We ran PET-OMAD-S (machine-learned potential) on B2 RuGa (space group Pm-3m) (+1.5% biaxial strain in the (001) plane, other dimensions held) and found that its energy difference ΔE with respect to the unstrained lattice is 8.206 meV/atom and its mean biaxial stress (tension positive) is 6.322 GPa.
When YFe2Ge2 (space group I4/mmm) (+0.75% biaxial strain in the (001) plane) is calculated with LDA (VWN), the DOS within ~0.2 eV of EF is 1.026 states/eV per atom, the spin polarization near EF is -16.69 % and the largest atomic spin magnetic moment is 0.151 Bohr magnetons.
We ran MACE-MPA-0 (machine-learned potential) on ZnFe2O4 (space group I4_1/amd) (remark: doubtful) and found that its volume is 11.4 Å³ per atom. Experimentally, ZnFe2O4 (Fd-3m) has a volume of 10.74 Å³/atom (diffraction).
When NiCu6 (space group R-3) is calculated with GFN1-xTB (tight binding), the compression modulus is 75 GPa.
When Ti3VC2P2 (space group P-3m1) (+3.6% [0001] uniaxial strain) is calculated with HSE06 hybrid DFT, the DOS within ~0.4 eV of EF is 0.349 states/eV per atom, the energy difference ΔE with respect to the unstrained lattice is 14.81 meV/atom and the uniaxial stress (+ tensile, − compressive) is 10.92 GPa.
We ran r2SCAN meta-GGA on PdFe15 (space group Pm-3m) and found that its E_form is -0.02 eV per atom.
When β′-AgZn (space group Pm-3m) is calculated with r2SCAN meta-GGA, the DOS within ~0.2 eV of EF is 0.235 states/eV per atom and the mean Fermi speed is 15.23 10⁵ m/s.
When YScN2 (space group C2/m) is calculated with SevenNet-l3i5+D3(BJ) (machine-learned potential), the volume is 12.9 Å³ per atom.